At the PBE level, A15 Ti3Sb shows a volume of 17.8 Å³ per atom. In the lab, it shows a volume of 17.76 Å³/atom (diffraction).
According to PBEsol, Fe2CoNi2 (#166) (-0.75% biaxial strain in the (0001) plane) has a volume of 10.6 Å³ per atom.
At the PBE+U level, La4CuCrO8 (#123) shows a volume of 14.8 Å³ per atom.
At the PBEsol level, LaIr3GeSi (#194) shows a volume of 17.0 Å³ per atom.
At the r²SCAN level, NaCl-type CeO shows a volume of 15.3 Å³ per atom.
At the r²SCAN level, anatase-type SnO2 (I41/amd) shows a volume of 13.6 Å³ per atom. When SnO2 (P42/mnm) is measured, the volume is 11.97 Å³/atom (diffraction).
According to LDA, Ca3Pb (#221) (+2% biaxial strain in the (110) plane) has a volume of 30.3 Å³ per atom.
At the PBE level, Ni3Cu3Sn2 (Pmm2) shows a volume of 13.7 Å³ per atom.
At the PET-OMAD-S (machine-learned potential) level, GeSiO4 (#14) (-1.5% uniaxial strain along [001]) shows a volume of 8.5 Å³ per atom.
According to PBE+D3(BJ), rock-salt ZnO (Fm-3m) has a volume of 9.9 Å³ per atom. Experiment gives ZnO (P63mc) a volume of 11.90 Å³/atom (293 K, diffraction).
According to LDA, B20 RuSi has a volume of 12.7 Å³ per atom.
At the GFN1-xTB (tight binding) level, W4S7Se (#156) (remark: doubtful: it relaxed to a cell whose proportions differ from the given one's by over 8%) shows a volume of 17.2 Å³ per atom.